First-principles data

HgZnSSe (space group R3m) by GGA-PBEsol → unit cell dimension a 4.072 angstrom, c 19.95 angstrom, mass density 6.555 g/cm³, avg. NN distance r_NN 2.405 angstrom, shortest Se–neighbor distance in the first coordination shell 2.472 angstrom, longest Se bond length in the first coordination shell 2.631 angstrom
sodium tetrachlorobismuthate (NaBiCl4), ultrathin sheet by LAK → electron affinity 4.46 eV
hexagonal diamond (carbon), -1% (0001) biaxial strain by LCBOP (force field) → mean atomic volume 5.6 Å³ per atom [measured: unstrained C (P63/mmc): volume 5.56 Å³/atom (diffraction)]
RbInHf2O6 (space group I-42m, #121), under an applied pressure of 4 GPa by HSE06@PBE → calculated lowest direct bandgap 3.125 eV
MgGa2GeN4 (space group I-4, #82) by PET-MAD-S 1.6 (machine-learned potential) → frequency of the lowest Γ-point optical mode (negative values denote imaginary frequencies) 210.0 cm⁻¹
zinc blende cadmium monosulfide by BLYP → Hill shear modulus 17.71 GPa, Hill-averaged Young's modulus 47.13 GPa, second-order elastic constant C11 60.21 GPa, second-order elastic constant C12 39.51 GPa, second-order elastic constant C44 25.37 GPa [measured: CdS (P63mc): Young's modulus 45 GPa; CdS (hexagonal, P63mc): shear modulus 15 GPa (293 K, polycrystal average from single-crystal data)]
RuNiTi2 (space group P4/mmm, #123) by PET-OMat-S (machine-learned potential) → Hill shear modulus 59.57 GPa, Hill-averaged Young's modulus 160.5 GPa, second-order elastic constant C11 268.1 GPa, second-order elastic constant C12 127.1 GPa, second-order elastic constant C13 142.8 GPa, second-order elastic constant C33 217.3 GPa
FeCoPtNi (space group Pmmm, #47), -1.6% (001) biaxial strain by EAM (force field) → elastic strain energy 2.639 meV per atom, average in-plane normal stress (+ tensile, − compressive) -2.388 GPa
CaMgTe2 (space group P3m1, #156), biaxially strained by +3.6% in the (0001) plane, cell otherwise fixed by GGA-PBEsol → elastic strain energy 17.68 meV per atom, average in-plane normal stress (+ tensile, − compressive) 1.952 GPa
SrAl2ZrO6 (space group R32, #155) by GGA-PBEsol → unit cell dimension a 5.261 angstrom, c 12.75 angstrom, mass density 5.360 g/cm³, avg. NN distance r_NN 1.956 angstrom
In2PAs (space group P-4m2, #115) by revPBE+D3(BJ) → frequency of the lowest Γ-point optical mode (negative values denote imaginary frequencies) 50.42 cm⁻¹
HfTaSe4, ultrathin sheet, biaxial strain ε_∥ = -1.5% by PET-OMat-S (machine-learned potential) (remark: without LO-TO splitting) → top zone-centre optical mode 244 cm⁻¹
CdAlS2F (space group P4/mmm, #123) by LDA → formation energy from the elements -1.45 eV/atom
Fe3Ni (space group Pm-3m), on the lattice of Fe3Pt by GGA-PBEsol → net magnetic moment μ 2.14 μB per atom
hexagonal cupric selenide, under an applied pressure of 5 GPa by PET-OMAD-S (machine-learned potential) → mean atomic volume 18.3 Å³ per atom [measured: CuSe (P63/mmc) at ambient pressure: volume 19.31 Å³/atom (diffraction)]
AgCuAu (space group I4mm, #107), keeping the AgCuIn lattice by GGA-PBE → electronic density of states near the Fermi level (within about 0.2 eV) 0.300 states/eV per atom, average electron speed at the Fermi level 10.77 10⁵ m/s
Ga3AlAs3Sb (space group Pmm2, #25) by PET-MAD-S 1.6 (machine-learned potential) → Hill shear modulus 38.16 GPa, Hill-averaged Young's modulus 94.98 GPa, Hill-averaged Poisson ratio 0.245, calculated Vickers hardness (empirical relation) 5.762 GPa, polycrystalline longitudinal sound velocity 4.760 km s⁻¹, S-wave velocity of the polycrystalline material 2.768 km s⁻¹
Ga2Al2As3Sb (space group Pm), on the lattice of Ga2Al2P3Sb by MACE-MPA-0 (machine-learned potential) (remark: without LO-TO splitting) → top zone-centre optical mode 377 cm⁻¹
Ga3V2As3 (space group R32, #155) by GGA-PBEsol → formation energy from the elements -0.04 eV/atom
YAlB2N4 (space group Pm, #6) by PET-OMat-S (machine-learned potential) → formation energy from the elements -0.96 eV/atom
GeScSb3S7 (space group P3m1, #156), under uniaxial strain of -2% in the [0001] direction by rVV10 → elastic strain energy 1.443 meV per atom, uniaxial stress (tension positive) -0.970 GPa
CdZnSnO4 (space group Pmc2_1, #26) by MACE-MPA-0+D3(BJ) (machine-learned potential) (remark: doubtful: it relaxed to a cell whose proportions differ from the given one's by over 8%) → frequency of the lowest Γ-point optical mode (negative values denote imaginary frequencies) 31.05 cm⁻¹
CsCl-type iron monoaluminide by GGA-PBEsol → net magnetic moment μ 0.35 μB per atom
hcp aluminium (space group P6_3/mmc, #194), applied [1-100]–[11-20] shear of +4.5% by GGA-PBE → shear stress σ_s 1.775 GPa
HfPbSi2O8 (space group I-4m2, #119) by GGA-PBE → average electron effective mass 0.34 mₑ
MgZnSSe (space group P3m1) by HSE06@PBE → calculated lowest direct bandgap 2.932 eV
CaMg2Bi2 (space group P-3m1, #164) by WC → average electron effective mass 0.04 mₑ
CaCdAsBr (space group P-6m2), on the lattice of CaCdAsCl by MACE-MPA-0 (machine-learned potential) → Hill shear modulus 7.16 GPa, Hill-averaged Young's modulus 20.61 GPa, second-order elastic constant C11 77.49 GPa, second-order elastic constant C12 76.50 GPa, second-order elastic constant C13 22.39 GPa, second-order elastic constant C33 114.2 GPa
DyFe2Si2 (space group I4/mmm) by GGA-PBEsol → mean atomic volume 14.3 Å³ per atom
carbon dioxide (CO2) (space group P4_2/mnm, #136), under an applied pressure of 4.5 GPa by GGA-PBE → frequency of the lowest Γ-point optical mode (negative values denote imaginary frequencies) -670.3 cm⁻¹
Li6TiCr2F18 (space group P-3m1) by r²SCAN → net magnetic moment μ 0.15 μB per atom
TiPt2Pd (space group P4mm, #99), keeping the TiCo2Pd lattice by SCAN (remark: doubtful) → net magnetic moment μ 0.10 μB per atom